Computed values

| crystal | symmetry | method | mean atomic volume [Å³/atom] | experiment |
|---|---|---|---|---|
| Ga2GeSiO7 | Cm, No. 8 | DFT (PBEsol) | 10.9 | - |
| ScIn3C3 | P-6m2, No. 187 | DFT (r2SCAN) | 17.9 | - |
| MnFe2Ni3 | P2/m, No. 10 | PET-OMat-S (machine-learned potential) | 11.4 | - |
| TiPtSi | F-43m, No. 216 | DFT (PBE) | 17.1 | - |
| Ga2BAl3As6 | P31m, No. 157 | GFN1-xTB (tight binding) | 20.7 | - |
| rock-salt SrO | - | DFT (PBE) | 17.6 | volume 14.99 Å³/atom (diffraction) |
| Rb2AgInBr3Cl3 | Fmm2, No. 42 | revPBE+D3(BJ) | 30.9 | - |
| NbPSe | Immm, No. 71 | DFT (PBEsol) | 17.0 | volume 17.15 Å³/atom (diffraction) |